Computed values

[DFT-PBEsol] RbFeCl₃ [Pm3̄m, no. 221], uniaxial [001] strain of -0.75%: net magnetic moment μ = 0.00 μ_B/atom
[r2SCAN+D3(BJ)] C₇H₈N₄S [P2₁, no. 4], -3% (001) biaxial strain: average volume per atom = 9.6 Å^3/atom [measured: unstrained C7H8N4S (P21): volume = 10.49 Å³/atom (296 K, diffraction)]
[DFT-HSE06] Ti₂MnFeIr₂Al₂ [P4̄m2, no. 115] (remark: doubtful: the run may have ended in a false, metastable or unconverged electronic or spin state): net magnetic moment μ = 0.12 μ_B/atom
[PET-OMat-S+D3(BJ) (machine-learned potential)] MgPbZn₂Se₂S₂ [Cm, no. 8]: Hill shear modulus = 13.70 GPa, E_Hill = 37.78 GPa, VRH Poisson's ratio = 0.379, longitudinal sound speed in the polycrystalline material = 3.626 km s⁻¹, transverse elastic wave velocity in the polycrystal = 1.602 km s⁻¹, Debye temperature from elastic constants = 190.1 K
[rVV10] C₂I₄O₂Pt₂ [C2/c, no. 15] (remark: doubtful): harmonic average of the effective mass of holes over crystal directions = 2.000 m_e
[DFT-HSE06] Ag₃AuC₄N₄S₄ [P1, no. 1]: calculated energy gap = 3.26 eV
[PET-MAD-S 1.6 (machine-learned potential)] Co2OS [I-42d] (remark: not the ground state; doubtful: it relaxed to a cell whose proportions differ from the given one's by over 8%): average volume per atom = 12.1 Å^3/atom
[PET-OMat-S (machine-learned potential)] LaErAg₂Si₂ [P3̄m1, no. 164]: B0 = 80 GPa
[MACE-MPA-0 (machine-learned potential)] SrPdAs₂O₆ [R3m, no. 160]: formation energy = -1.36 eV atom⁻¹
[DFT-HSE06] InAl₄AsPSb₃ [Cm, no. 8]: calculated lowest direct band-gap energy E_dir = 1.492 eV
[AM05] CuMoSe₄ [P1̄, no. 2]: calculated energy gap = 0.00 eV
[DFT-r2SCAN] ZnGaNO [Pca21], -1.5% uniaxial strain along [100]: calculated lowest direct band-gap energy E_dir = 1.665 eV